First-principles data

Q: What does PET-MAD-S 1.6 (machine-learned potential) give for Si6GeCSn4 (C2) (+1.2% (001) biaxial strain)?
A: The lowest optical phonon at the zone centre (negative if imaginary) is 79.99 cm⁻¹.

Task: estimate the DFT (PBEsol) result for wurtzite-stannite MgCu2SiSe4.
Answer: volume 21.6 Å³ per atom
When it is measured, the volume is 21.98 Å³/atom (293 K, diffraction).

Q: What does EAM (force field) give for Ti4MoNi (P4/mmm)?
A: The volume is 16.1 Å³ per atom.

Task: estimate the DFT (PBEsol) result for Ba2SH2 (P-3m1) (under 6 GPa) (remark: without LO-TO splitting).
Answer: highest zone-center phonon 837 cm⁻¹

Q: What does hybrid DFT (HSE06) give for LiZn2AlS4 (I-42m)?
A: The theoretical band gap is 4.12 eV.

Task: estimate the rev-vdW-DF2 result for InTe (R3m) (remark: without LO-TO splitting).
Answer: highest zone-center phonon 196 cm⁻¹

Q: What does WC give for Ag3Si2 (R-3m)?
A: The formation energy is 0.18 eV per atom.

Q: What does hybrid DFT (HSE06) give for CeAgGe (P6_3mc)?
A: The formation energy is -0.96 eV per atom.

Task: estimate the MS1 result for Ti3VC2Ga2 (P3m1).
Answer: formation energy -0.73 eV per atom

Q: What does optB88-vdW give for Hf3GeSn2 (P3m1) (remark: doubtful: the cell is unstable against strain in DFT)?
A: The elastic constant C11 is 69.81 GPa, the elastic constant C12 is 67.35 GPa, the elastic constant C13 is 68.82 GPa, the elastic constant C33 is 155.7 GPa and the elastic constant C44 is -592.8 GPa.

Task: estimate the DFT-LDA result for CsKPdGe2 (P-6m2).
Answer: shear modulus (Hill average) 8.51 GPa, Young's modulus (Hill average) 22.60 GPa and Poisson's ratio (Hill average) 0.328

Q: What does DFT (r2SCAN) give for Li2CaMgBr4Cl2 (P1)?
A: The electron effective mass is 0.37 electron masses.

Q: What does DFT (PBEsol) give for ordered Hf0.75Ti0.25S2 (C2/m) (remark: without LO-TO splitting)?
A: The highest zone-center phonon is 405 cm⁻¹.

Task: estimate the hybrid DFT (HSE06) result for Fe4Pd5 (I4/mmm) (remark: doubtful: it relaxed to a cell whose proportions differ from the given one's by over 8%).
Answer: volume 14.3 Å³ per atom

Q: What does mBEEF give for K2NaSb (F-43m)?
A: The theoretical smallest direct gap is 1.463 eV.

Q: What does DFT (r2SCAN) give for KAlS2 (C2/c)?
A: The lattice constant a is 7.818 Å, the lattice constant b is 10.82 Å, the lattice constant c is 5.804 Å, the density is 2.014 g/cm³, the mean distance to the nearest neighbour is 2.500 Å and the β of the conventional cell is 119.1 °.

Task: estimate the DFT (r2SCAN) result for Hg7Se3Te4 (R3m).
Answer: volume 32.9 Å³ per atom

Q: What does r2SCAN-L give for ordered ScSe0.5S0.5 (P6_3/mmc)?
A: The theoretical band gap is 0.00 eV.

Q: What does PET-OMAD-S (machine-learned potential) give for rock salt InN (uniaxially strained by +0.5% along [111]) (remark: without LO-TO splitting)?
A: The highest zone-center phonon is 292 cm⁻¹.
Experimentally, InN (F-43m) has a highest zone-centre phonon of 457 cm⁻¹ (film, Raman scattering).

Task: estimate the DFT (r2SCAN) result for ordered Ag2ZnSiSe1.5S2.5 (P1) (uniaxially strained by +3% along [100]).
Answer: longest distance from Ag to its first shell of neighbours 2.761 Å and mean transverse strain -0.994 %

Task: estimate the PBEsol+U result for Ti3N (R-3c).
Answer: density of states within about 0.2 eV of the Fermi level 0.691 states/eV per atom

Q: What does DSH give for Ge2S3Se (P1)?
A: The theoretical band gap is 3.59 eV.

Task: estimate the DFT (r2SCAN) result for Y2PdNiAl4 (Amm2).
Answer: density 5.070 g/cm³, mean distance to the nearest neighbour 2.577 Å, lattice constant a 6.921 Å, lattice constant b 4.128 Å, lattice constant c 10.34 Å and mean distance from the Ni site to its 9 nearest neighbours 2.667 Å

Task: estimate the DFT (PBEsol) result for RbK3Zn2As2H2 (Pm) (-3.6% uniaxial strain along [001]).
Answer: volume 25.2 Å³ per atom